How well do first-principles methods describe CsGdZnS3 (Cmcm)?

Band gap. Calculations give 3.01 eV with r2SCAN+rVV10 and 3.61 eV with HSE06 hybrid DFT. In the lab it is 3.7 eV.